Formula & Symmetry & System & Theory & Remark & Result & expt. \\
\hline
SnCdCu$_{2}$S$_{3}$Se & Cm & point defect V$_{\mathrm{Se}}^{0}$, 32-site supercell & DFT (LDA) & doubtful & theoretical widest band gap in the vicinity of the Fermi level 0.254 eV & - \\
SrTcO3 & C2/m & In substituting for Tc, 1 in 6 & DFT-HSE06 & - & theoretical widest band gap in the vicinity of the Fermi level 1.449 eV; theoretical HOMO-LUMO gap 1.449 eV & - \\
ilmenite-type calcium stannate & - & point defect Mg$_{\mathrm{Ca}}$, 1-in-14 replacement & DFT-HSE06 & - & theoretical widest band gap in the vicinity of the Fermi level 4.738 eV; theoretical HOMO-LUMO gap 4.738 eV & undoped CaSnO3 (R-3): band gap = 4.4 eV (powder, optical absorption) \\
Tl$_{2}$ScCsCl$_{6}$ & R3 & point defect Rb$_{\mathrm{Cs}}$, 1-in-4 replacement & DFT-HSE06 & - & theoretical widest band gap in the vicinity of the Fermi level 4.721 eV; theoretical HOMO-LUMO gap 4.721 eV & - \\
K2PtTe2 & C2/m & neutral Pt vacancy, 35-atom cell & vdW-DF-cx & - & theoretical widest band gap in the vicinity of the Fermi level 0.613 eV; theoretical HOMO-LUMO gap 0.116 eV & - \\
CsNaSe & P4/nmm & neutral Se interstitial, 24-atom cell & vdW-DF-cx & - & theoretical widest band gap in the vicinity of the Fermi level 2.077 eV; theoretical HOMO-LUMO gap 2.077 eV & - \\
GaB2P3 & Cm & - & DFT-HSE06 & - & theoretical widest band gap in the vicinity of the Fermi level 1.041 eV; theoretical HOMO-LUMO gap 1.041 eV & - \\
Ga$_{5}$PAs$_{3}$Sb & R3m & - & DFT-HSE06 & - & theoretical widest band gap in the vicinity of the Fermi level 0.466 eV; theoretical HOMO-LUMO gap 0.466 eV & - \\
wurtzite-stannite copper zinc germanium sulfide & - & - & PBEsol+D3 & - & theoretical widest band gap in the vicinity of the Fermi level 0.698 eV; theoretical HOMO-LUMO gap 0.698 eV & band gap = 2.0 eV (orthorhombic) \\
ZnSnCdO$_{3}$ & P2$_{1}$/m & - & DFT (LDA) & - & theoretical widest band gap in the vicinity of the Fermi level 0.491 eV; theoretical HOMO-LUMO gap 0.491 eV & - \\
Sn3O4 & Pbam & neutral O vacancy (site 2 of 2), 42-atom cell & DFT (LDA) & - & theoretical widest band gap in the vicinity of the Fermi level 0.779 eV; theoretical HOMO-LUMO gap 0.779 eV & undoped Sn3O4 (phase not stated): optical gap = 2.73 eV (microwave-hydrothermal flower-like microspheres) \\
monoclinic aluminum niobate & - & point defect Rh$_{\mathrm{Nb}}$, 1-in-6 replacement & HISS & - & theoretical widest band gap in the vicinity of the Fermi level 3.010 eV; theoretical HOMO-LUMO gap 3.010 eV; total magnetic moment per cell 2 Bohr magnetons; highest spin moment of any atom 0.854 Bohr magnetons & - \\
TaLaBa$_{2}$O$_{6}$ & R-3 & point defect Pt$_{\mathrm{Ta}}$, 1-in-4 replacement & DFT (LDA) & - & theoretical widest band gap in the vicinity of the Fermi level 2.684 eV; theoretical HOMO-LUMO gap 0.000 eV & - \\
Pb5Sn2S5Se2 & Cm & neutral S vacancy (site 5 of 5), 42-atom cell & HISS+SOC & - & theoretical widest band gap in the vicinity of the Fermi level 0.376 eV; theoretical HOMO-LUMO gap 0.376 eV & - \\
H$_{6}$AlO$_{4}$I & C2/c & point defect Te$_{\mathrm{I}}$, 1-in-4 replacement & DFT-PBEsol & - & theoretical widest band gap in the vicinity of the Fermi level 3.085 eV; theoretical HOMO-LUMO gap 0.334 eV & - \\
Cu$_{3}$TeS$_{3}$F & R3m & point defect Al$_{\mathrm{Te}}$, 1-in-4 replacement & MS-B86bl & - & theoretical widest band gap in the vicinity of the Fermi level 0.536 eV; theoretical HOMO-LUMO gap 0.000 eV & - \\